Calculated properties

CAM-B3LYP run on TlRbLi2Te2 (P4mm) finished: computed band gap = 4.46 eV
GGA-PBEsol run on rutile-type CaCl2 finished: static dielectric constant = 7.1 [measured: CaCl2 (deformed rutile, Pnnm): static permittivity = 10.5]
PBEsol+DMFT run on RhPt2AlGa (Cmmm), (1+1) SL finished: largest lasting moment of a d shell in the paramagnet = 0.000 μB, largest instantaneous moment of a d shell = 1.139 μB, mass enhancement of the quasiparticles = 1.019
GGA-PBEsol run on Ag8InSbBi2 (P-4m2), (1+1) SL finished: density of states within about 0.4 eV of the Fermi level = 0.338 states/eV per atom
v2-sregTM run on MgAl2S4 (I-4) finished: computed band gap = 3.52 eV [measured: MgAl2S4 (Pnma): band gap = 4.33 eV (single crystal, 13 K, optical absorption)]
r²SCAN+rVV10 run on HfRu2Cu (P4/mmm) finished: computed band gap = 0.00 eV
GGA-PBEsol run on MgCu2SnS4 (P-42m) finished: onset of strong absorption (10 per μm) = 1.279 eV, reflectance at 589 nm = 24.06 %, refractive index at 589 nm = 2.724, extinction coefficient at 589 nm = 0.693, refractive index at 193 nm = 2.506, extinction coefficient at 193 nm = 1.753
r²SCAN run on BaPtGaGe2 (I4mm) finished: density of states within about 0.4 eV of the Fermi level = 0.324 states/eV per atom